Simulation summary

- cubic BAs (F-43m): r2SCAN+D3 bulk modulus 144 GPa; vs lab value: bulk modulus = 148 GPa (cubic)
- orthorhombic cesium lead tribromide: BLYP bulk modulus 15 GPa; vs lab value: bulk modulus = 15 GPa (orange 3D perovskite, single crystal, high-pressure single-crystal XRD)
- Ag (Fm-3m): LAK bulk modulus 66 GPa; vs lab value: bulk modulus = 100.7 GPa (298 K, isothermal)
- BaMnF$_{4}$ (barium manganese fluoride) (Cmc2$_{1}$): AM05 bulk modulus 55 GPa
- ulexite (NaCaB$_{5}$O$_{6}$(OH)$_{6}$·5H$_{2}$O): HSEsol, Reuss's bound, as under hydrostatic pressure bulk modulus 40 GPa
- gamma'-molybdenum monocarbide (P6$_{3}$/mmc): r2SCAN0 bulk modulus 387 GPa
- α-Fe2O3 (R-3c): BEEF-vdW bulk modulus 168 GPa; vs lab value: bulk modulus = 202.7 GPa (corundum type (alpha), ceramic, ultrasonic)
- sylvanite AgAuTe$_{4}$: revPBE+D3, Reuss's bound, as under hydrostatic pressure bulk modulus 29 GPa; vs lab value: bulk modulus = 41.1 GPa (low-pressure monoclinic P2/c, single crystal, 300 K, high-pressure XRD)